Calculated properties

With r²SCAN, we obtain for Ir$_7$Zn in Fm-3m a mean atomic volume of 14 A^3/atom.

Calculations on Mg$_2$Ni$_2$Si$_3$ in C2/m ([100] axis strained uniaxially by -1%) with r²SCAN yield a mean atomic volume of 14 A^3/atom.

Calculations on C28H30O2S2 in P-1 (at 3 GPa) with HSE06+D3(BJ) (remark: doubtful: the cell isn't fully relaxed) yield a mean atomic volume of 8 A^3/atom. As measured, C28H30O2S2 (P-1) at ambient pressure has a volume of 9.95 Å³/atom (293 K, diffraction).

With HSE06, we obtain for La$_2$AgAuO$_4$ in P-1 ([010] axis strained uniaxially by -1%) a mean atomic volume of 18 A^3/atom.

Calculations on Hg2Cd4S3Se3 in P3m1 (+0.8% biaxial strain in the (0001) plane) with PBEsol yield a mean atomic volume of 27 A^3/atom.

Calculations on GeCl2F in I4/mmm with PBEsol yield a mean atomic volume of 24 A^3/atom.

With PET-OMat-S (machine-learned potential), we obtain for SrMgZrVO6 in F-43m a mean atomic volume of 13 A^3/atom.

With PBEsol, we obtain for Au$_4$Co$_3$IrTe$_8$ in R-3m a mean atomic volume of 24 A^3/atom.

Calculations on SrNiPb$_2$ in Cmcm with PBEsol yield a mean atomic volume of 26 A^3/atom.

With PBEsol, we obtain for KCu$_2$AsO$_4$ in I222 a mean atomic volume of 14 A^3/atom.

With r²SCAN, we obtain for V$_3$Si$_5$C$_8$ in P3m1 a mean atomic volume of 11 A^3/atom.

Calculations on LaAgSbF in P4/nmm with PBEsol yield a mean atomic volume of 21 A^3/atom.

With PBEsol, we obtain for SrCa3Mg4 in P4/mmm a mean atomic volume of 31 A^3/atom.

With MACE-MPA-0 (machine-learned potential), we obtain for PbZnSe$_2$ in P4/mmm a mean atomic volume of 25 A^3/atom.

With r2SCAN+D3(BJ), we obtain for C$_8$H$_8$Br$_4$ in P2$_1$/c a mean atomic volume of 13 A^3/atom. In the lab, it shows a volume of 13.40 Å³/atom (173 K, diffraction).

With HISS, we obtain for A15 Nb$_3$Sn ([001] axis strained uniaxially by +0.8%) a mean atomic volume of 18 A^3/atom. Experiment gives unstrained Nb3Sn (Pm-3n) a volume of 18.49 Å³/atom (diffraction).

Calculations on Sr$_4$TiCoO$_8$ in Cmmm (at p = 4 GPa) with PBEsol yield a mean atomic volume of 12 A^3/atom.

With LDA, we obtain for Ba$_2$IrAu in R3m (under biaxial strain of +1.2% in the (0001) plane) a mean atomic volume of 35 A^3/atom.

Calculations on CsScS2 in R-3m with MACE-MPA-0 (machine-learned potential) yield a mean atomic volume of 26 A^3/atom.

With r²SCAN, we obtain for MnBiO$_3$ in Pm-3m a mean atomic volume of 12 A^3/atom.

Calculations on SrAu3Al2 in P6/mmm with SevenNet-0 (machine-learned potential) yield a mean atomic volume of 21 A^3/atom.

Calculations on ReZrSe$_4$ in Cmmm with r²SCAN yield a mean atomic volume of 24 A^3/atom.

With PET-OMat-S (machine-learned potential), we obtain for Co$_2$B in I4/mcm ([110] axis strained uniaxially by -1%) a mean atomic volume of 9 A^3/atom. As measured, unstrained Co2B (I4/mcm) has a volume of 8.85 Å³/atom (diffraction).

With PBEsol, we obtain for Fe$_4$CoIn$_2$ in R-3m ([0001] axis strained uniaxially by +0.75%) a mean atomic volume of 13 A^3/atom.